HSE06 predicts that (NH4)6Sb4(SO4)3F12 (P3) has a high-frequency dielectric constant ε_∞ of 2.35.
RPBE gives Fe2Mo3O8 (P63mc) an average volume per atom of 12 Å3/atom. When it is measured, the volume is 11.20 Å³/atom (diffraction).
MS2 predicts that Ca3Cr2Si3O12 (Ia-3d) has a shear modulus (isotropic average) of 93.6 GPa, an effective isotropic Young modulus Y of 235 GPa, a polycrystalline Poisson's ratio ν of 0.254, a C11 of 305 GPa, a C12 of 86.1 GPa and a C13 of 86.1 GPa. In the lab, it shows a shear modulus of 92 GPa (uvarovite garnet), a C11 of 304 GPa (uvarovite, garnet, single crystal, 298 K) and a C12 of 91 GPa (uvarovite, garnet, single crystal, 298 K).
vdW-DF2 predicts that monoclinic gallium(III) oxide has a C33 of 284 GPa, a C44 of 33.6 GPa and a C66 of 84.4 GPa.
CAM-B3LYP gives Cs3Bi2I6Cl3 (P-3m1) (on the r2SCAN+rVV10 structure) a calculated E_g^dir of 5.11 eV. In the lab, it shows a band gap of 2.07 eV.
LDA gives Ru3Sn7 (Im-3m) an average volume per atom of 20 Å3/atom. When it is measured, the volume is 20.46 Å³/atom (293 K, diffraction).
HSE06+D3 predicts that BaSnS2 (P21/c) has a calculated E_g of 2.4 eV. Experiment gives BaSnS2 (P21/c) a band gap of 2.4 eV (monoclinic).
r²SCAN+D4 gives Mo5Ge3 (P63/mcm) an E_f of 0.0 eV/atom.
r²SCAN+D3 predicts that La4FeSb2Se10 (Pbcm) (remark: D3 may have made this false) has an E_f of -1.5 eV/atom.
r²SCAN+D4 predicts that rock-salt europium selenide has a zone-center transverse-optic mode frequency ω_TO of 137 cm-1. In experiments on EuSe (Fm-3m), the zone-centre TO phonon is 134 cm⁻¹ (cubic, 2 K, IR measurement).
AM05 gives copper iron selenide (P-42m) a calculated E_g^dir of 0.48 eV.
rVV10 predicts that magnesium chromite (Fd-3m) has an a-axis lattice constant of 8.413 Å. When it is measured, a = 8.32 Å (H1_1 (spinel type), diffraction).
HSE06, changed by as much as spin-orbit coupling changes the semilocal one predicts that BeTe (F-43m) (on the r2SCAN structure) has a calculated E_g of 2.4 eV. Measurements on it find a band gap of 2.8 eV (zinc blende, 300 K, indirect, optical reflection).
r²SCANh gives rutile tin dioxide (P42/mnm) a C33 of 460 GPa, a C44 of 104 GPa and a C66 of 212 GPa. When it is measured, the C33 is 449.6 GPa (single crystal), the C44 is 103 GPa (single crystal, ultrasonic pulse superposition) and the C66 is 207.4 GPa (cassiterite (rutile structure), 298 K).
r²SCAN+rVV10 gives δ-YH2 (Fm-3m) an a-axis lattice constant of 5.188 Å. Experimentally, it has a = 5.207 Å (fluorite, 298 K).
r²SCAN+D4 gives tantalum pentachloride (C2/m) an average volume per atom of 27 Å3/atom. In experiments on TaCl5 (C2/m), the volume is 26.38 Å³/atom (193 K, diffraction).